Calculated properties

With r2SCAN+rVV10, we obtain for trigonal Bi3Ag3NiSc in P3m1 (spin polarisation off) a mean atomic volume of 22.8 Å^3/atom.

In experiments on GeSe0.75S0.25 (alloy, Pnma), the band gap is 1.27 eV (nanostructure, diffuse reflectance). With HSE, we obtain for triclinic ordered GeSe0.75S0.25 in P-1 a calculated bandgap of 1.45 eV.

With r2SCAN+U+rVV10, we obtain for FeO(OH)·H2O in P21/c a net magnetic moment μ of 0.00 μB/atom.

With r2SCAN+U, we obtain for cubic Ti3MgO4 in Pm-3m a mean atomic volume of 10.3 Å^3/atom.

Calculations on trigonal GaBi3Te6 in P31m with r2SCAN+rVV10 yield a net magnetic moment μ of 0.00 μB/atom.

Calculations on MnN2 in P-4m2 with r²SCAN yield a maximum local moment m_max of 0.72 Bohr magnetons, a magnetization of 0.00 T, a magnitude of the spin polarization at the Fermi level of 0.00 % and a lowest energy among non-FM spin configurations, referenced to FM of -6 meV per magnetic atom.

Measurements on CrTe (P63/mmc) find a volume of 21.31 Å³/atom (diffraction). With r2SCAN+rVV10, we obtain for NiAs-type CrTe a mean atomic volume of 23.4 Å^3/atom.

Calculations on a rhombohedral RuInNi2O6(10-14) slab in R3 with r2SCAN+U (remark: may be polar) yield an E_surf of 1.39 J m-2.

Calculations on LiFe6P4 in P-6m2 with r²SCAN yield a mean atomic volume of 11.8 Å^3/atom.

With r²SCAN, we obtain for hexagonal NbLaGe3 in P6_3/mmc a net magnetic moment μ of 0.00 μB/atom.

Calculations on hexagonal Mn5Mo3Zr2Hf2 in P-6m2 with r²SCAN yield a mean atomic volume of 17.0 Å^3/atom.

With r2SCAN+U, we obtain for orthorhombic AgMg3Fe2O10B2 in Pbam an enthalpy of formation of -2.27 eV per atom.

Experimentally, ZrN (Fm-3m) has a density of 7.32 g/cm³ (theoretical density) and a cohesive energy of 7.25 eV per atom (NaCl type). With r²SCAN, we obtain for rocksalt ZrN a mass per unit volume of 7.25 g/cm^3, a cohesive energy (E_coh) of 7.18 eV per atom and a density of states at the Fermi level of 0.325 per eV per atom.

When BiLi3 (cubic, Fm-3m) is measured, the density is 5.03 g/cm³ (X-ray). With r2SCAN+rVV10, we obtain for hexagonal BiLi3 in P6_3/mmc a mass per unit volume of 4.58 g/cm^3 and a cohesive energy (E_coh) of 2.47 eV per atom.

With r2SCAN+rVV10, we obtain for NbWS5 in P21 a calculated bandgap of 0.64 eV.

With r²SCAN, we obtain for cubic TcTaLaO6 in F-43m a mean atomic volume of 13.5 Å^3/atom.

With r2SCAN+rVV10, we obtain for orthorhombic Au3Ba4Ra2Sb3 in Amm2 a mean atomic volume of 37.2 Å^3/atom.

With r²SCAN, we obtain for a tetragonal Au6Cs5(110) slab in P4/mmm an E_surf of 0.10 J m-2.

With r²SCAN, we obtain for tetragonal AgPd2Ni in P4/mmm (remark: the magnetic order is undecided) a net magnetic moment μ of 0.00 μB/atom.

Calculations on tetragonal La2GeS in P4/mmm with r2SCAN+rVV10 yield a net magnetic moment μ of 0.00 μB/atom.

Calculations on a tetragonal Nb2Ba5RbTe10(301) slab in I422 with r²SCAN yield an E_surf of 0.32 J m-2.

With r2SCAN+U, we obtain for NaV(SO4)F2 in P21/c (remark: the magnetic order is undecided) a maximum local moment m_max of 1.53 Bohr magnetons, a magnetization of 0.20 T and a lowest energy among non-FM spin configurations, referenced to FM of 0.0 meV per magnetic atom.

Calculations on BaSr2MoSe6 in P1 with r²SCAN yield a mass per unit volume of 5.05 g/cm^3, a ΔE vs. competing phases of 67 meV atom⁻¹ and a cohesive energy (E_coh) of 4.24 eV per atom.

With r²SCAN, we obtain for Ga2RuO5 in C2/c a mean atomic volume of 10.2 Å^3/atom.